Compound  Symmetry  Method  Volume [Å³ per atom]  experimental value
ZrPtZn2  F-43m  DFT (r2SCAN)  16.1  -
CsCoHfS3  P21/m  DFT (r2SCAN)  24.5  -
Ba2PuS6  P42/nmc  r2SCAN+rVV10  25.6  -
LaCu  Pm-3m  DFT (r2SCAN)  24.3  -
Hf2ZrZn3  P4/mmm  DFT (r2SCAN)  17.9  -
RbGaBr4  Pnma  r2SCAN+rVV10  34.9  -
Rb2SrSnO4  I-4  DFT (r2SCAN)  21.6  -
NbFe4Ni15  P4/mmm  DFT (r2SCAN)  11.1  -
FrAgF6  R-3m  DFT (r2SCAN)  19.0  -
Ba12Pd5Pt  C2/m  r2SCAN+rVV10  44.8  -
V2CoRh6  Fmmm  DFT (r2SCAN)  13.3  -
WPt  Pmma  DFT (r2SCAN)  15.2  -
SrPtGe3  I4mm  DFT (r2SCAN)  20.6  -
TaNb2W3  P4/mmm  DFT (r2SCAN)  16.8  -
CuAl2S4  I-42m  DFT (r2SCAN)  20.3  -
NaCaPuBr6  P-31c  r2SCAN+rVV10  32.7  -
Na3MnIn3S8  R-3m  DFT (r2SCAN)  21.6  -
Rb2Li2ThO4  C2/m  DFT (r2SCAN)  16.1  -
CrCoRu2  P4/mmm  DFT (r2SCAN)  12.8  -
YMg2Al6  P6/mmm  DFT (r2SCAN)  19.4  -
Cs4PbF6  R-3c  DFT (r2SCAN)  24.9  -
C7H13O8N  P1  r2SCAN+rVV10  8.4  volume 8.84 Å³/atom (293 K, diffraction)
PdAs2F8  C2/m  r2SCAN+rVV10  15.1  -
PtSiSb  P21/c  DFT (r2SCAN)  19.7  PtSiSb (Pbca): volume 18.99 Å³/atom (diffraction)